First-principles data

Q: What does GGA-PBEsol give for rhombohedral Sn5SeTe4 (space group R-3m)?
A: The calculated band gap is 0.00 eV.

Task: estimate the HISS result for Sn5PbAs6 (space group Cm).
Answer: calculated band gap 0.37 eV

Q: What does HLE17 give for In2Al2PAs3 (space group P-4m2) (-1% biaxial strain in the (110) plane)?
A: The calculated band gap is 1.22 eV.

Task: estimate the r²SCAN result for monoclinic barium strontium carbide BaSr3C8 (space group C2).
Answer: calculated band gap 2.69 eV

Q: What does HSE give for trigonal HfZrSe2Te2 (space group P-3m1)?
A: The calculated band gap is 0.00 eV.

Q: What does r2SCAN+rVV10 give for orthorhombic CaGa2S2Se2 (space group Cccm)?
A: The calculated band gap is 2.52 eV.

Task: estimate the HSE result for orthorhombic Zn4Se3Te (space group Pmm2).
Answer: calculated band gap 2.20 eV

Q: What does LDA+SOC give for tetragonal La-Zn-Ag compound LaZn4Ag2 (space group I4/mmm)?
A: The calculated band gap is 0.00 eV.

Task: estimate the r2SCAN+SOC result for NbRh2Cu (space group P4/mmm).
Answer: calculated band gap 0.00 eV

Q: What does HSE give for Mg6Pd2Zn (space group P-3m1)?
A: The calculated band gap is 0.00 eV.

Q: What does DFT-LDA give for tetragonal Zr-Sn-Ga compound ZrSn2Ga (space group I4/mmm)?
A: The calculated band gap is 0.00 eV.

Q: What does r2SCAN+rVV10 give for 2H-molybdenum(IV) telluride (+0.5% uniaxial strain along [11-20])?
A: The calculated band gap is 0.85 eV.
When unstrained MoTe2 (2H, P63/mmc) is measured, the band gap is 1.0 eV.